DFT results

Q: What does PET-MAD-S 1.6 (machine-learned potential) give for monoclinic ZrReSn$_2$S$_8$ in C2/m, #12 (remark: without LO-TO splitting)?
A: The highest-frequency Γ mode without LO–TO splitting is 386 cm-1.

Task: estimate the GGA-PBEsol result for Z-phase TaCrN (+1% biaxial strain parallel to (100)) (remark: without LO-TO splitting).
Answer: highest-frequency Γ mode without LO–TO splitting 585 cm-1

Task: estimate the HSE result for tetragonal BaAlSiF in P4/nmm, #129 (remark: without LO-TO splitting).
Answer: highest-frequency Γ mode without LO–TO splitting 401 cm-1

Q: What does GGA-PBEsol give for cubic NbV$_2$Mo in F-43m, #216 (remark: without LO-TO splitting)?
A: The highest-frequency Γ mode without LO–TO splitting is 267 cm-1.

Task: estimate the GGA-PBEsol result for Na2LiRhCl6 in R3 (-0.8% uniaxial strain along [0001]) (remark: without LO-TO splitting).
Answer: highest-frequency Γ mode without LO–TO splitting 331 cm-1

Q: What does HSE give for trigonal ordered In$_{0.25}$Al$_{0.75}$Sb in P3m1, #156 (remark: without LO-TO splitting)?
A: The highest-frequency Γ mode without LO–TO splitting is 328 cm-1.

Task: estimate the r²SCAN result for tetragonal MgNi$_2$Ga in P4/mmm, #123 (remark: without LO-TO splitting).
Answer: highest-frequency Γ mode without LO–TO splitting 352 cm-1

Q: What does HSE give for hexagonal close-packed aluminum (+0.8% uniaxial strain parallel to [0001]) (remark: without LO-TO splitting)?
A: The highest-frequency Γ mode without LO–TO splitting is 300 cm-1.

Task: estimate the r²SCAN result for monoclinic Li$_3$H$_3$I$_2$ClBr$_3$ in Cm, #8 (+1% biaxial strain parallel to (001)) (remark: without LO-TO splitting).
Answer: highest-frequency Γ mode without LO–TO splitting 2750 cm-1

Task: estimate the r²SCAN+D3(BJ) result for Ca2VAsO7 in Cm (remark: without LO-TO splitting).
Answer: highest-frequency Γ mode without LO–TO splitting 943 cm-1

Q: What does GGA-PBEsol give for tetragonal EuLa$_2$O$_4$I in P4/mmm, #123 (remark: without LO-TO splitting)?
A: The highest-frequency Γ mode without LO–TO splitting is 513 cm-1.

Q: What does GGA-PBEsol give for rhombohedral HfMn$_3$CuZn in R3m, #160 (remark: without LO-TO splitting)?
A: The highest-frequency Γ mode without LO–TO splitting is 353 cm-1.

Q: What does HSE give for tetragonal InGa$_2$Zn in P4/mmm, #123 (remark: doubtful: it relaxed to a cell whose proportions differ from the given one's by over 8%; without LO-TO splitting)?
A: The highest-frequency Γ mode without LO–TO splitting is 156 cm-1.

Q: What does N12 give for tetragonal CuHg$_2$InSe$_4$ in I-42m, #121 (same cell size and shape as CuHg$_2$GaSe$_4$) (remark: without LO-TO splitting)?
A: The highest-frequency Γ mode without LO–TO splitting is 212 cm-1.

Task: estimate the GGA-PBEsol result for monoclinic RbGaBr$_3$ in C2/m, #12 (remark: without LO-TO splitting).
Answer: highest-frequency Γ mode without LO–TO splitting 304 cm-1

Q: What does GGA-PBEsol give for monoclinic AuAgSn$_4$ in P2/m, #10 (remark: without LO-TO splitting)?
A: The highest-frequency Γ mode without LO–TO splitting is 143 cm-1.

Q: What does GGA-PBEsol give for tetragonal CdZr$_3$N$_4$ in I4/mmm, #139 (remark: without LO-TO splitting)?
A: The highest-frequency Γ mode without LO–TO splitting is 517 cm-1.

Task: estimate the r²SCAN result for trigonal strontium nitride hydride (Sr$_2$NH) in P-3m1, #164 (same cell size and shape as Ba$_2$NH) (remark: without LO-TO splitting).
Answer: highest-frequency Γ mode without LO–TO splitting 574 cm-1

Q: What does GGA-PBEsol give for orthorhombic ScGaAl$_2$N$_4$ in Cmmm, #65 (+2% biaxial strain parallel to (100)) (remark: without LO-TO splitting)?
A: The highest-frequency Γ mode without LO–TO splitting is 705 cm-1.

Q: What does HSE give for Ca2CdWO6 in R3 (remark: without LO-TO splitting)?
A: The highest-frequency Γ mode without LO–TO splitting is 824 cm-1.

Q: What does MACE-MPA-0 (machine-learned potential) give for monoclinic Ag$_3$Cd$_2$BiO$_6$ in C2/m, #12 ((010) in-plane biaxial strain of -3%, no out-of-plane cell relaxation) (remark: without LO-TO splitting)?
A: The highest-frequency Γ mode without LO–TO splitting is 566 cm-1.

Task: estimate the HSE result for ScZn2NiB in P4/mmm (remark: without LO-TO splitting).
Answer: highest-frequency Γ mode without LO–TO splitting 634 cm-1

Task: estimate the r²SCAN result for hafnon (hafnium silicate) (remark: without LO-TO splitting).
Answer: highest-frequency Γ mode without LO–TO splitting 1026 cm-1
When it is measured, the highest zone-centre phonon is 1018 cm⁻¹ (Raman spectroscopy).

Q: What does r²SCAN give for tetragonal NaMgBN$_2$ in I-4m2, #119 (-2.25% uniaxial strain parallel to [001]) (remark: without LO-TO splitting)?
A: The highest-frequency Γ mode without LO–TO splitting is 1719 cm-1.